Calculated properties

PBEsol predicts that Zr3CoSi3 in C2/m has a DOS near EF (about ±0.4 eV) of 0.548 states/eV per atom.
SevenNet-0 (machine-learned potential) gives the neutral Ge vacancy (VGe) in Ba4Ga3Ge in #25 (32 atoms per supercell, pure elements as reference) an E_form of 1.47 eV.
HSE06 predicts that the TiPtSi2 (100) surface in #31 (8.0 Å thin film) (remark: doubtful: it includes the strain energy of another functional's geometry) has a γ_surf of 1.15 J/m2.
r2SCAN+SOC predicts that a slab cut parallel to the (001) plane of CoPt (about 7 Å thick, with rhodium in place of the outermost platinum) has a maximum local spin moment of 2.053 μ_B and a largest magnitude of the atomic orbital moment μL of 0.078 μ_B.
PBEsol+SOC predicts that a slab cut parallel to the (0001) plane of CrCo3 (about 8 Å thick, with iridium in place of the outermost cobalt) has a DOS near EF (about ±0.2 eV) of 1.161 states/eV per atom and a largest magnitude of the atomic orbital moment μL of 0.011 μ_B.
HSE06 predicts that an Au-on-Pt substitution (AuPt) in SrMgHfPt2 in #119 (1-in-10 replacement) has a substitution energy E_sub of 1.24 eV.
PBEsol predicts that BaAg2 in #65 has a cell parameter a of 4.788 Å, a b of 8.300 Å and a c of 4.278 Å.
HSE06+D3(BJ) predicts that a Sb-on-Se substitution (SbSe) (site 8 of 9) in Nb4MoSSe9 in #160 (11.1% Sb substitution) has a maximum local spin moment of 0.709 μ_B.
LDA gives a freestanding sheet of CdCl2 in #166 (3 monolayers) a CBM effective mass of 0.36 m0.
r²SCAN gives PdNiGe2 in #11 a cell parameter a of 5.542 Å, a b of 3.517 Å, a c of 6.052 Å, a ρ_calc of 8.737 g/cm^3, a mean nearest-neighbor separation of 2.393 Å and an angle β between the conventional lattice vectors a and c of 90.22 °.
r²SCAN predicts that a neutral At-on-Br antisite in GeBrAt in P3m1 (27-atom cell, from the pure elements) (remark: doubtful: it includes the strain energy of another functional's geometry) has an E_form of 0.54 eV.
PBEsol gives a Sn-on-Fe substitution (SnFe) in L12 Fe3Ge (16.7% Sn substitution) a DOS near EF (about ±0.4 eV) of 0.819 states/eV per atom, a degree of spin polarisation around EF of 20.31 %, a net spin magnetic moment per cell of 4.003 μ_B and a maximum local spin moment of 2.640 μ_B.
r2SCAN+SOC predicts that the neutral In vacancy (VIn) (next to 8 In and 4 Sc) in Sc2In3 in #83 (supercell size: 30 atoms) has a DOS near EF (about ±0.4 eV) of 0.624 states/eV per atom.
r2SCAN+D3(BJ)-ATM gives a W-on-Zr substitution (WZr) in Y3ZrO in #166 (1-in-7 replacement) a DOS near EF (about ±0.4 eV) of 1.082 states/eV per atom.
PET-OMat-S (machine-learned potential) predicts that CoNiAl3 in #156 has a volume per atom of 13.7 Å³ per atom.
PBEsol predicts that the NbCoNiAl (110) surface in #216 (8.3 Å thin film) has a magnetic moment of 0.00 Bohr magnetons per atom.
TM predicts that the Pd5Ag3 (110) surface in #69 (11.4 Å thin film) has a DOS near EF (about ±0.2 eV) of 0.822 states/eV per atom.
N12 predicts that P substituting for S (site 2 of 2) in TiSn4S2Se8 in P3m1 (1 in 6) (remark: doubtful: it includes the strain energy of another functional's geometry) has a substitution energy E_sub of 1.75 eV.
r2SCAN+D3(BJ) predicts that a sheet of Sb2SSeTe in Cm (1 layer) has a computed smallest direct gap of 1.003 eV.
HISS predicts that the Co2Pt2Ni5 (100) surface in #12 (10.2 Å thin film) has a magnetic moment of 1.12 Bohr magnetons per atom.
HSE06 predicts that the YAlCO (11-20) surface in #186 (6.9 Å thin film) has a γ_surf of 1.68 J/m2.
PET-MAD-S 1.6 (machine-learned potential) gives the (100) surface of LaRhPtAl2 in P4/nmm (8.7 Å film) a γ_surf of 1.49 J/m2.
r2SCAN+rVV10 predicts that the neutral La vacancy (VLa) in LaNi2O4 in #88 (28 atoms per supercell, pure elements as reference) (remark: doubtful: it includes the strain energy of another functional's geometry) has an E_form of 10.82 eV.
rVV10 predicts that a Zn-on-Ga substitution (ZnGa) (site 1 of 6) in Ga2TeS in #8 (1-in-18 replacement) has a substitution energy E_sub of 0.42 eV.
r²SCAN gives neutral antisite Mg on the Rh sublattice (MgRh) in Mg4RhNi in #123 (supercell size: 24 atoms) a mean radial shift ⟨Δr⟩ of the defect's first neighbours (negative if inward) of 0.150 Å and a maximum host-atom displacement Δr_max of 0.153 Å.
SG4 predicts that the Ru2CoCuAl2 (110) surface in #123 (8.2 Å thin film) has a work function of 4.77 eV.
r²SCAN gives Zr2TaSi2 in #127 a formation energy from the elements of -0.88 eV atom⁻¹.
rVV10 predicts that a neutral Ca vacancy in CaSn2S5 in Pmmn (32-atom cell, from the pure elements) has an E_form of 6.50 eV.
HSE12 gives PrAgSb2 in #129 a DOS near EF (about ±0.2 eV) of 0.695 states/eV per atom, a degree of spin polarisation around EF of 69.10 % and a maximum local spin moment of 2.227 μ_B. Experiment gives PrAgSb2 (P4/nmm) an ordered moment of 2.95 μB (for Pr, 1.4 K, neutron powder diffraction).
HSE06 predicts that a Pt-on-Ir substitution (PtIr) in Sc3Ir3Ge2Si in #157 (1-in-9 replacement) has a DOS near EF (about ±0.4 eV) of 0.227 states/eV per atom.
BEEF-vdW predicts that TaNbNi2Al4 in #8 has a DOS near EF (about ±0.2 eV) of 0.752 states/eV per atom.
HSE06 predicts that the neutral Li interstitial (Li(i)) in CsAgPSe3 in #14 (24 atoms per supercell, pure elements as reference) (remark: doubtful: it includes the strain energy of another functional's geometry) has an E_form of 0.11 eV.